Computed values

When KAs (P2₁2₁2₁, orthorhombic) is calculated with LDA, the calculated widest band gap in the vicinity of the Fermi level is 0.622 eV and the calculated highest occupied to lowest unoccupied eigenvalue gap is 0.622 eV.

When a ruthenium dopant on an iridium site (Ru_Ir) in AlIrV₆ (Pm3̄, cubic) (1/4 substitution) is calculated with MS0 (remark: doubtful: it includes the strain energy of another functional's geometry), the substitution energy is 1.06 eV.

We ran MACE-MPA-0 (machine-learned potential) on Pt₆Co₅Fe (P4/mmm, tetragonal) and found that its formation energy per atom is -0.11 eV per atom.

We ran EAM (force field) on Ti4Co5Cu (P4/mmm) (remark: doubtful: it relaxed to a cell whose proportions differ from the given one's by over 8%) and found that its arithmetic mean of the Voigt and Reuss shear moduli is 33.62 GPa, its Hill-averaged Young's modulus is 93.03 GPa, its elastic stiffness c11 is 139.4 GPa, its elastic stiffness c12 is 128.1 GPa, its elastic stiffness c13 is 130.8 GPa and its elastic stiffness c33 is 140.0 GPa.

When YScPd2 (P4/mmm) is calculated with r²SCAN, the formation energy per atom is -0.91 eV per atom.

When the rock salt indium monoselenide (001) surface (11.6 Å thick layer) is calculated with HSE12s, the calculated bandgap energy is 0.00 eV. In experiments on bulk InSe (layered bulk crystal, polytype not specified, R3m), the band gap is 1.35 eV (optical transmission).

We ran GGA-PBEsol on neutral interstitial fluorine (Fᵢ) in NiScF₅ (C2/c, monoclinic) (supercell size: 28 atoms, reference: pure elements) (remark: not the ground state) and found that its ΔEf is -1.00 eV.

When the (010) surface of Ca2GeS4 (Fddd) (12.1 Å film) is calculated with r²SCAN+rVV10+SOC (remark: doubtful: it includes the strain energy of another functional's geometry), the γ_surf is 0.75 J m⁻².

When the Sc₃GeN (100) surface (P4/mbm, tetragonal) (12.2 Å thick layer) is calculated with r²SCAN, the γ_surf is 1.41 J m⁻².

We ran LDA on a neutral Sn-on-Te antisite (3-fold site) in SnSTe (R3m) (24-atom cell) and found that its density of states within about 0.4 eV of the Fermi energy is 0.387 states/eV per atom.

We ran r²SCAN on I substituting for Te in Sc6CuTe2 (P-62m) (1 in 6) and found that its density of states within about 0.4 eV of the Fermi energy is 0.972 states/eV per atom.

We ran HSE on the MoW₂Nb₂ (110) surface (Fmm2, orthorhombic) (7.8 Å thick layer) and found that its E_vac − EF is 3.97 eV.